Computed values

compound	space group	case	theory	remark	result	experimental value
rock-salt ZnO(001) surface	-	10.8 Å thin film	PBE	-	surface formation energy 0.6 J m-2	-
ordered Ge$_{1.5}$Si$_{1.5}$N$_{4}$	P-6, #174	-	MACE-MPA-0 (machine-learned potential)	-	cell volume per atom 12 A^3/atom	-
MoSeS	C2/m, #12	two-dimensional crystal, 1-layer-thick film	PET-OMat-S+D3(BJ) (machine-learned potential)	-	cleavage energy E$_{cl}$ 0.5 J m-2	-
ordered W$_{0.5}$Mo$_{0.5}$S$_{2}$	-	two-dimensional crystal	PBE	-	work function 5.7 eV	-
rock-salt AlN	-	-	HSE06@PBE	-	calculated electronic band gap 6.1 eV	AlN (phase not stated): band gap 6.28 eV (5 K, direct, optical absorption)
Bi$_{2}$O$_{3}$(0001) surface	R-3c, #167	9.2 Å thin film	PBE	-	calculated minimum vertical band gap 2.068 eV	bulk Bi2O3 (β, tetragonal, P-421c): band gap 2.58 eV
In3PAsSb	Imm2	(100) surface, 4.3 Å film	HSE06	-	calculated minimum vertical band gap 1.767 eV	-
LaTe$_{2}$(100) surface	Pma2, #28	11.3 Å thin film	PBEsol	-	work function 4.9 eV	-
AgInGe2O6	R-3	-	PBE+D3(BJ)	-	calculated electronic band gap 1.1 eV	-
ordered Ba$_{0.5}$Ca$_{0.5}$Ga$_{2}$P$_{2}$(11-20) surface	P-3m1, #164	7.9 Å thin film	revPBE	doubtful: it includes the strain energy of another functional's geometry	surface formation energy 0.7 J m-2	-
HgSbTe2	P-6m2	-	PBE	doubtful	electronic density of states near the Fermi level (within about 0.2 eV) 0.660 states/eV per atom; ⟨v$_{F}$⟩ 4.932 10⁵ m/s	-
W2Se3S	Cm	sheet, 1 layer	r2SCAN+D3(BJ)	-	harmonic average of the effective mass of holes over crystal directions 0.416 m₀	-
InAlB2P4	R3m	neutral Al vacancy, 32-atom cell	r2SCAN	-	electronic density of states near the Fermi level (within about 0.4 eV) 0.202 states/eV per atom	-
alpha-quartz GeO2	P3121	-	MACE-MPA-0 (machine-learned potential)	-	compression modulus 41 GPa	bulk modulus 39.2 GPa (single crystal, high-pressure single-crystal X-ray diffraction)
Si$_{2}$GeC	P-4m2, #115	-	r2SCAN	doubtful: it includes the strain energy of another functional's geometry	enthalpy of mixing ΔH$_{mix}$ from the F-43m end members SiGe and SiC 458.9 meV/atom	-
LiFeP(100) surface	P4/nmm, #129	9.1 Å thin film	PBEsol	doubtful	work function 4.3 eV	-